## MoPd5 (Cmmm)
r2SCAN results
a-axis lattice constant: 3.922 Å
b: 11.65 Å
unit-cell parameter c: 3.911 Å
crystal density: 11.67 g cm⁻³
mean NN distance: 2.707 Å

## Ni₃PtSi₄ (Cmc2₁, #36)
r2SCAN results
distance from platinum to the furthest atom in its first coordination sphere: 2.784 Å

## Rb2In2As2O (C2/m)
r2SCAN results
E_form: -0.93 eV per atom

## ClFNa (I4/mmm, #139), (110) plane strained biaxially by +1.6%
PET-MAD-S 1.6 (machine-learned potential) results
strain-induced change in total energy: 1.552 meV/atom
mean in-plane normal stress in the tension-positive convention: 0.865 GPa

## I₄Rb₂S (I4/mmm, #139), lattice parameters set to Rb₂SBr₄ values
HSE06 results
mean NN distance: 2.930 Å
mean first-shell distance at the I site: 2.673 Å

## HfNbF6 (Fm-3m)
TASK results
remark: doubtful: a missing or small moment may come from starting with too little spin, or none
average DOS within approximately ±0.2 eV of the Fermi level: 1.438 states/eV per atom

## ordered LuAs₀.₁₂₅P₀.₃₇₅Sb₀.₅ (I4/mmm, #139)
PBEsol+SOC results
E_form: -1.19 eV per atom

## CoIr₂PdSi₂ (P3m1, #156)
HSE06 results
theoretical band-gap energy: 0.00 eV

## B₂CoFe (Imma, #74)
MACE-MPA-0 (machine-learned potential) results
cell volume per atom: 7.8 Å³ per atom

## CrF₆Ge (R3̄, #148)
PBEsol results
remark: without LO-TO splitting
ω_max(Γ): 495 cm-1

## AuBiCs₂ (Cmcm, #63), (100) plane strained biaxially by -3%
PBEsol results
effective mass of electrons: 0.54 m0

## Al₄CuRh₃ (P4/mmm, #123)
MS1 results
cell volume per atom: 13.1 Å³ per atom

## C₂Pd₆Si (P6̄, #174)
MS-B86bl results
theoretical band-gap energy: 0.00 eV

## Cu₅Pt (Cmmm, #65), at 5 GPa
SevenNet-l3i5 (machine-learned potential) results
cell volume per atom: 12.1 Å³ per atom

## trititanium aluminide (P6₃/mmc, #194), (101̄0) plane strained biaxially by -2.4%
PBEsol results
cell volume per atom: 15.7 Å³ per atom
lab value: unstrained Ti3Al (P63/mmc): volume = 16.72 Å³/atom (300 K, diffraction)

## HfO₃ (Cmcm, #63), (010) plane strained biaxially by -1%
r²SCAN+D3(BJ) results
distance from oxygen to the furthest atom in its first coordination sphere: 2.172 Å
out-of-plane strain ε⊥ for the (010) orientation: 0.832 %

## alpha-bismuth oxide (P2₁/c, #14)
r2SCAN results
a-axis lattice constant: 5.881 Å
b: 8.180 Å
unit-cell parameter c: 7.498 Å
crystal density: 9.306 g cm⁻³
mean NN distance: 2.160 Å
lattice parameter β (conventional cell): 112.8 °
lab value: a = 5.849, b = 8.166, c = 7.51 Å (monoclinic alpha, P21/c setting, on the paper's own axes), density = 9.4 g/cm³ (α, X-ray density)

## MnNbRh₂ (P4/mmm, #123), lattice parameters set to MnVRh₂ values
PBEsol results
total magnetic moment per atom: 0.73 Bohr magnetons per atom

## ζ′-Au₅Sn
HSE06 results
average DOS within approximately ±0.2 eV of the Fermi level: 0.221 states/eV per atom

## ordered Mg₀.₅Zn₀.₅S₀.₅Se₀.₅ (R3m, #160)
vdW-DF-cx results
theoretical band-gap energy: 1.60 eV

## Nb5CN4 (R-3m), at 10 GPa
LDA results
average DOS within approximately ±0.2 eV of the Fermi level: 0.413 states/eV per atom

## BaS (P63/mmc)
PET-OMAD-S (machine-learned potential) results
cell volume per atom: 31.3 Å³ per atom
lab value: BaS (Fm-3m): volume = 32.58 Å³/atom (diffraction)

## HgTe₆Zn₅ (P3m1, #156)
PBEsol results
cell volume per atom: 29.0 Å³ per atom

## D03 GaMn₃, at 6 GPa
PBEsol results
total magnetic moment per atom: 0.01 Bohr magnetons per atom
lab value: GaMn3 (cubic D0_3, Fm-3m): saturation moment per atom = 0.133 μB (film, 300 K, on V-buffered MgO, possible atomic disorder)